r2SCAN+U gives rhombohedral MnCa₄O₅ [R3̄m, no. 166] a net magnetic moment μ of 0.00 μB per atom.
G0W0 from r2SCAN, before the exciton predicts that tetragonal Na₂CsBP₂ [I4/mmm, no. 139] has a one-shot GW bandgap before subtracting the exciton binding energy of 3.57 eV.
r²SCAN predicts that CuAlSnS4 [Imma] has a G of 45 GPa and a modulus of elasticity in tension of 114 GPa.
r2SCAN+U gives manaksite (MnNaKSi₄O₁₀) a cell volume per atom of 13.9 Å³/atom. Experimentally, it has a volume of 13.92 Å³/atom (diffraction).